Simulation summary

Formula & Symmetry & Case & experiment & Method & Result \\
\hline
orthorhombic Mn2SeSO8 & Amm2, no. 38 & - & - & r2SCAN & mean distance from Se to its 4 nearest neighbours 1.655 Å \\
TiPtSi2 & Pmc21 & (010) surface, 18.7 Å film & - & r2SCAN & density of states within about 0.2 eV of the Fermi level 0.469 states/eV per atom \\
monoclinic Zn3Be2Se2Te3 & Cm, no. 8 & neutral antisite Te on the Se sublattice (Te_Se) (next to 4 Be), supercell of 30 atoms & - & HSE06 & calculated widest gap near the Fermi level 1.875 eV; calculated gap between filled and empty levels 1.875 eV \\
rhombohedral PdNi & R-3m, no. 166 & - & - & PET-OMat-S (machine-learned potential) & volume 13 Å³/atom \\
trigonal Pb2Ag5O6 & P-31m, no. 162 & Na incorporated on the Ag sublattice (Na_Ag) (3-fold site), 1 in every 10 substituted & - & PBEsol & density of states within about 0.4 eV of the Fermi level 0.108 states/eV per atom \\
cubic SZO & Pm-3m, no. 221 & - & SrZrO3 (Pnma): volume = 13.79 Å³/atom (diffraction) & PBEsol & volume 14 Å³/atom \\
tetragonal PbGeSi14 & P-42m, no. 111 & Al incorporated on the Si sublattice (Al_Si) (site 5 of 5), 1 in every 28 substituted & - & PBE & substitution energy 0.4 eV \\
MgTe & - & (110) film, about 12 Å thick, with S for the outermost Te & - & HSE06@PBE & calculated band gap 1.3 eV \\
(111)-oriented AuCu3-type Bi3La surface & - & film thickness 8.7 Å & - & vdW-DF2 & density of states within about 0.2 eV of the Fermi level 0.654 states/eV per atom \\
triclinic ZnCd2Mg2S3Se2 & P1, no. 1 & - & - & PBEsol & electron effective mass 0.16 m_e \\
(010)-oriented monoclinic Al2GeSiO7 surface & Cm, no. 8 & film thickness 11.8 Å & - & r2SCAN+D3(BJ)-ATM & ionization potential 7.4 eV \\
Ba2SnO4 & - & (001) film, about 13 Å thick, with Sr for the outermost Ba & - & PBE & ionization potential 4.5 eV \\